First-principles data

Within HSE06 hybrid DFT, Ga$_3$Al$_2$As$_4$Sb [C2, no. 5] is found to have a volume of 24 Å3/atom.

awaruite (FeNi$_3$) was studied in DFT-LDA, where its magnetic moment per atom equals 1.2 Bohr magnetons per atom. Measurements on it find a saturation moment per atom of 1.183 μB (magnetic induction).